Computed values

tetragonal TaWCo6 intermetallic in P4/mmm (-2.4% biaxial strain in the (001) plane) was studied in PBEsol, where its lattice parameter a equals 3.482 Å, its c-axis lattice parameter equals 7.296 Å, its theoretical density equals 13.48 g/cm3, its average nearest-neighbor distance ⟨dNN⟩ equals 2.462 Å, its shortest Ta nearest-neighbour distance equals 2.462 Å and its largest Ta–ligand distance in the first coordination shell equals 2.551 Å.

Within PBEsol, LiFePO4 in Pnma (+1% uniaxial strain along [100]) (remark: not the ground state) is found to have a lattice parameter a of 10.33 Å, a cell parameter along the b axis of 5.949 Å, a c-axis lattice parameter of 4.668 Å, a theoretical density of 3.652 g/cm3, an average nearest-neighbor distance ⟨dNN⟩ of 1.695 Å and a shortest P nearest-neighbour distance of 1.532 Å. Experimentally, LiFePO4 (olivine, Pnma) has a = 10.33, b = 6.006, c = 4.69 Å (single crystal, 300 K, Pnma setting, powder XRD, on the paper's own axes). Experimentally, unstrained LiFePO4 (triphylite, Pnma) has a density of 3.58 g/cm³.